At the r2SCAN level, Ba2YInTe5 (space group Cmc21) shows a theoretical band gap of 1.12 eV. Measurements on it find a band gap of 1.36 eV (powder, diffuse reflectance).
At the r2SCAN+rVV10 level, LiSiB (space group F-43m) shows a theoretical band gap of 0.32 eV.